DFT results

r²SCAN predicts that GaB3As4 (R3m) (at 10 GPa) (remark: without LO-TO splitting) has a highest zone-center phonon of 733 cm-1.

r²SCAN predicts that HfSe2 (Pnma) (remark: without LO-TO splitting) has a highest zone-center phonon of 220 cm-1.

HSE12 predicts that VWRhPt (Pmmm) (remark: without LO-TO splitting) has a highest zone-center phonon of 250 cm-1.

PET-MAD-S 1.6 (machine-learned potential) gives LaO2 (P-1) (remark: without LO-TO splitting) a highest zone-center phonon of 763 cm-1.

r²SCAN gives GdScO3 (Pnma) (+1% uniaxial strain along [100]) (remark: without LO-TO splitting) a highest zone-center phonon of 658 cm-1. Measurements on unstrained GdScO3 (Pnma) find a highest zone-centre phonon of 669 cm⁻¹ (single crystal, polarized Raman scattering at room temperature).

r²SCAN gives ordered CuIn0.5Ga0.5Se2 (I-42m) (remark: without LO-TO splitting) a highest zone-center phonon of 251 cm-1.

PET-OMat-S (machine-learned potential) predicts that Mo2Ru3 (I4/mmm) (remark: without LO-TO splitting) has a highest zone-center phonon of 255 cm-1.

r²SCAN gives LaPt2Al3 (P6/mmm) (remark: without LO-TO splitting) a highest zone-center phonon of 399 cm-1.

EAM (force field) predicts that WPdNi4 (F-43m) (remark: without LO-TO splitting) has a highest zone-center phonon of 427 cm-1.

PET-OMat-S (machine-learned potential) gives AgCu2Bi (Pmmn) (on the lattice of InCu2Bi) (remark: without LO-TO splitting) a highest zone-center phonon of 208 cm-1.

PET-MAD-S 1.6+D3(BJ) (machine-learned potential) gives In4GeSb2Se (I-42m) (remark: without LO-TO splitting) a highest zone-center phonon of 226 cm-1.

r²SCAN gives ordered ZnS0.6Te0.4 (C2) (-1.5% uniaxial strain along [010]) (remark: without LO-TO splitting) a highest zone-center phonon of 311 cm-1.

r²SCAN gives NbPd2 (Immm) (at 2 GPa) (remark: without LO-TO splitting) a highest zone-center phonon of 199 cm-1.

r2SCAN+D3(BJ) predicts that ordered In0.75Ga0.25Se0.5S0.5 (Cm) (remark: without LO-TO splitting) has a highest zone-center phonon of 295 cm-1.

PET-OMat-S (machine-learned potential) predicts that quaternary Heusler CrFeCoGa (remark: without LO-TO splitting) has a highest zone-center phonon of 247 cm-1.

MACE-MPA-0 (machine-learned potential) gives ordered Cd0.2Hg0.4Zn0.4Se (I-4m2) (remark: without LO-TO splitting) a highest zone-center phonon of 201 cm-1.

HSE predicts that HfAu2In (Fm-3m) (remark: without LO-TO splitting) has a highest zone-center phonon of 127 cm-1.

SevenNet-l3i5 (machine-learned potential) predicts that VCrIr3Mn3 (P-6m2) (-1% uniaxial strain along [11-20]) (remark: without LO-TO splitting) has a highest zone-center phonon of 317 cm-1.

r2SCAN+D3(BJ)-ATM predicts that Cu3NbSe3Te (R3m) (remark: without LO-TO splitting) has a highest zone-center phonon of 314 cm-1.

r2SCAN+rVV10 gives Hf3NbS8 (P-3m1) (remark: without LO-TO splitting) a highest zone-center phonon of 344 cm-1.

HSE gives BaIrRhO6 (P312) (-0.5% uniaxial strain along [0001]) (remark: without LO-TO splitting) a highest zone-center phonon of 726 cm-1.

r²SCAN gives V4NbB4 (I4/m) (on the lattice of V4NbC4) (remark: without LO-TO splitting) a highest zone-center phonon of 743 cm-1.

r2SCAN+D3(BJ)-ATM gives CuTaO3 (C2/m) (remark: without LO-TO splitting) a highest zone-center phonon of 927 cm-1.

r²SCAN predicts that ordered CdGeP0.5As1.5 (C2) (remark: without LO-TO splitting) has a highest zone-center phonon of 354 cm-1.